DFT results

GaTlSe2 [R-3m] by PBE+U → density of states within about 0.2 eV of the Fermi energy 0.085 states/eV per atom
Ba3ZrHf2O9 [Cmmm] by PBEsol (remark: doubtful: it includes the strain energy of another functional's geometry) → formation energy from the elements -3.39 eV atom⁻¹
Ba3Sn2 [P43212], -1.5% [001] uniaxial strain, lateral dimensions fixed by mBJ (remark: doubtful: the k-points may have missed a band edge, or a crossing of bands) → electron effective mass 1.09 m_0
Li2TaNbO6 [P4/m] by PET-OMAD-S (machine-learned potential) → modulus of rigidity (Hill average) 97.71 GPa, aggregate Young's modulus Y (VRH) 240.8 GPa, c11 240.1 GPa, c12 112.1 GPa, c13 46.35 GPa, c33 488.4 GPa
NbTi3O8 [C2/m], (001)-plane biaxial strain: -2% by PBEsol → total energy per atom referenced to zero strain 7.988 meV atom⁻¹, half-trace of the in-plane stress tensor (compression negative) -5.774 GPa
La2CoSiO6 [P4/mmm] by PBEsol (remark: doubtful) → largest single-site spin moment (m_max) 1.418 μ_B
SnPb2SeTe2 [P-3m1] by HSE06 → theoretical bandgap energy 0.69 eV
Pb2ZrTiO6 [P4mm] by HSE06 → theoretical bandgap energy 3.51 eV
ordered CdSe0.2Te0.8 [R3m] by PBEsol → direction-averaged hole mass m_h (harmonic mean) 0.122 m_0
LaGd3O6 [P3m1] by r²SCAN+rVV10 → electron effective mass 0.85 m_0
Ga5PAs4 [I-4], +1.5% biaxial strain in the (001) plane by mBJ → theoretical lowest direct bandgap 1.269 eV; vs experiment: unstrained Ga5PAs4 (alloy, F-43m): band gap = 1.62 eV (300 K)
B1 indium nitride by PET-MAD-S 1.6 (machine-learned potential) → elastic-constant Debye temperature T_D 502.4 K; vs experiment: InN (P63mc): Debye temperature = 660 K (calorimetric, fit over narrow temperature range, heat capacity Debye fit)
Bi2CoNiO6 [C2/c] by r2SCAN → magnetic moment 0.30 μB per atom
ordered TiSi0.5Ge0.5 [P2/m], [100] axis strained uniaxially by -1.2% by PET-OMat-S (machine-learned potential) → average volume per atom 15.3 Å³ per atom
tin dioxide (SnO2) [P6222] by HSE06@PBE → theoretical lowest direct bandgap 3.805 eV; vs experiment: SnO2 (P42/mnm): band gap = 3.6 eV (n-type)
Ni3Ag3Sn2 [Pm] by PBE → lattice parameter along the a axis 5.368 Å, lattice parameter b 4.396 Å, c 5.543 Å, D_calc 9.370 g/cm3, average nearest-neighbor distance ⟨d_NN⟩ 2.627 Å, ∠(a, c) of the conventional cell 93.19 degrees
beta-indium monoselenide by r²SCAN+D4 → lowest ω_opt(Γ) (< 0 if imaginary) 15.89 cm-1
LaLuTa2S8 [Cm] by r²SCAN+rVV10 → formation energy from the elements -1.55 eV atom⁻¹
CdTa2O6 [P42/mnm] by PBEsol → direction-averaged hole mass m_h (harmonic mean) 1.979 m_0
SmYO2F2 [R3m] by SevenNet-0 (machine-learned potential) → c44 64.41 GPa, Poisson's ratio (Voigt–Reuss–Hill average) 0.298, speed of sound (longitudinal, polycrystalline) 5.630 km/s, aggregate shear-wave velocity V_S 3.021 km/s, elastic-constant Debye temperature T_D 416.4 K
sodium hexafluorophosphate (NaPF6) [R-3], lattice parameters set to NaAsF6 values by PBE0@PBE → theoretical bandgap energy 10.45 eV
PbSnO3 [P4mm] by PBEsol0 → theoretical lowest direct bandgap 4.636 eV; vs experiment: PbSnO3 (Fd-3m): band gap = 2.8 eV (powder, UV-vis diffuse reflectance)
NiAl3 [R-3m] by PBEsol → density of states within about 0.2 eV of the Fermi energy 0.313 states/eV per atom, mean carrier speed at the Fermi energy 6.882 10⁵ m/s
In2PO5 [P-1], (001)-plane biaxial strain: -1.5% by PBE → electron effective mass 0.61 m_0
Hg3P2 [Pn-3m] by PBE → density of states within about 0.2 eV of the Fermi energy 0.452 states/eV per atom
Fe2CoPd [P-6m2] by EAM (force field) → c44 40.24 GPa, Poisson's ratio (Voigt–Reuss–Hill average) 0.370, speed of sound (longitudinal, polycrystalline) 4.786 km/s, aggregate shear-wave velocity V_S 2.171 km/s, elastic-constant Debye temperature T_D 315.3 K
ordered PtS0.5Se1.5, two-dimensional structure, biaxial in-plane strain ε = +1% by PET-OMAD-S (machine-learned potential) → total energy per atom referenced to zero strain 1.852 meV atom⁻¹, average in-plane stress (tensile positive) 0.753 N/m
TiSi2O6 [C222], P2 order with 33% unlike pairs by PBE → average volume per atom 16.0 Å³ per atom
CaMg7Ge4 [P-43m], lattice parameters set to CaMg7Si4 values by HSEsol → theoretical bandgap energy 0.76 eV
CdZnNb2S7 [C2] by PBEsol → formation energy from the elements -0.61 eV atom⁻¹
Sr2TiSnO6 [P4/m], (110)-plane biaxial strain: -2.25% by PBE → direction-averaged hole mass m_h (harmonic mean) 1.129 m_0, total energy per atom referenced to zero strain 14.62 meV atom⁻¹, half-trace of the in-plane stress tensor (compression negative) -8.084 GPa
MgZnF4 [I41/amd] by PBEsol → theoretical bandgap energy 4.23 eV